DFT results

When D019 ZrNi₃ [#194] is calculated with PBEsol, the resistivity at 300 K is 20.8 μΩ cm.

We ran PBEsol on MgCu2-type SrAl₂ and found that its density of states within about 0.2 eV of the Fermi level is 0.488 states/eV per atom, its shear modulus (Hill average) is 39.84 GPa, its Young's modulus (Hill average) is 95.09 GPa, its elastic constant C11 is 101.5 GPa, its elastic constant C12 is 26.77 GPa and its elastic constant C44 is 41.59 GPa.

When B2 LuAu (+3% biaxial strain in the (001) plane, other dimensions held) is calculated with PBEsol, the resistivity at 300 K is 23.7 μΩ cm.

In the lab, PbS (Fm-3m) at ambient pressure shows a bulk modulus of 62.2 GPa (300 K). When galena (PbS) [#225] (at 2 GPa) is calculated with PBEsol, the bulk modulus is 68 GPa.

When ordered In₀.₅Ga₀.₅N [#115] is calculated with PET-OMAD-S (machine-learned potential), the elastic constant C44 is 95.09 GPa, the Poisson's ratio (Hill average) is 0.300, the Vickers hardness (empirical estimate) is 10.60 GPa, the longitudinal speed of sound in a polycrystal is 6.097 km/s, the transverse speed of sound in a polycrystal is 3.259 km/s and the elastic Debye temperature is 456.9 K.

When TaAl (phase not stated) is measured, the formation enthalpy is -19.2 kcal/mol (298 K). We ran PBEsol on TaAl [#164] and found that its formation energy is -0.01 eV per atom.

We ran PBEsol on HfRh2In [Fm-3m] and found that its density is 12.66 g/cm³, its mean distance to the nearest neighbour is 2.771 Å, its lattice constant a is 6.398 Å and its mean distance from the Rh site to its 8 nearest neighbours is 2.771 Å.

In experiments on unstrained Mg2Si (Fm-3m), the smallest direct gap is 2.17 eV (roughly, at 77 K, by reflectivity). We ran B3LYP on cubic Mg₂Si (-1.6% uniaxial strain along [111]) (remark: doubtful: the step to a band edge, which was taken from another method's bands, may not hold here) and found that its computed smallest direct gap is 3.050 eV.

In experiments on BaS (Fm-3m), the smallest direct gap is 3.94 eV (NaCl structure, 2 K, at X). We ran B3PW91 on NaCl-type BaS and found that its computed smallest direct gap is 3.825 eV.

We ran PBEsol on PdTi [P4/mmm] and found that its computed band gap is 0.00 eV.

When rock-salt ZrN [Fm-3m] (-3% biaxial strain in the (001) plane, other dimensions held) is calculated with r2SCAN, the resistivity times mean free path, ρλ (in the basal plane) is 6.266 10⁻¹⁶ Ω m², the resistivity times mean free path, ρλ (along c) is 6.649 10⁻¹⁶ Ω m², the energy relative to the unstrained cell is 50.65 meV/atom and the mean in-plane stress, positive in tension is -24.52 GPa.

We ran LDA on L12 Au₃Ag [#221] and found that its volume is 16.4 Å³ per atom.

We ran PET-MAD-S 1.6 (machine-learned potential) on AlBPSb [P3m1] and found that its bulk modulus is 86 GPa.

We ran PBE+D3 on MgGeN₂ [#156] (-3% biaxial strain in the (0001) plane) (remark: doubtful) and found that its hole mass (harmonic mean over directions) is 0.498 m_e.

We ran LDA on SrLi [#221] and found that its density of states within about 0.2 eV of the Fermi level is 1.065 states/eV per atom and its mean Fermi velocity is 4.497 10⁵ m/s.

When NaInO₂ [#166] is calculated with PBEsol, the mean electron effective mass is 0.27 electron masses.

When unstrained YS (Fm-3m) is measured, the band gap is 0 eV (a metal, no gap). We ran r2SCAN on rock-salt YS (+1.6% biaxial strain in the (001) plane) and found that its computed band gap is 0.00 eV.

We ran HSE06@PBE on La₂O₂Se [#164] and found that its computed smallest direct gap is 3.971 eV.

We ran r2SCAN on TaVN [P3m1] and found that its bulk modulus is 267 GPa.

When Sc₂GaN₃ [#139] is calculated with TPSS, the mean electron effective mass is 0.25 electron masses.

When TiNbCo6 [P-6m2] is calculated with PBEsol, the elastic constant C33 is 480.4 GPa, the elastic constant C44 is 113.3 GPa, the Poisson's ratio (Hill average) is 0.289, the longitudinal speed of sound in a polycrystal is 6.754 km/s, the transverse speed of sound in a polycrystal is 3.682 km/s and the elastic Debye temperature is 544.9 K.

When tetragonal SrC2 [I4/mmm] (-2% uniaxial strain along [110]) is calculated with PBE0@PBE, the computed band gap is 3.60 eV.

In the lab, CdTe (F-43m) shows a = 6.481 Å (cubic) and a density of 5.84 g/cm³. We ran PBEsol on zinc-blende CdTe [F-43m] and found that its lattice constant a is 6.501 Å, its density is 5.801 g/cm³ and its mean distance to the nearest neighbour is 2.815 Å.

When ZrAl [#123] is calculated with PET-OMAD-S (machine-learned potential), the volume is 18.8 Å³ per atom.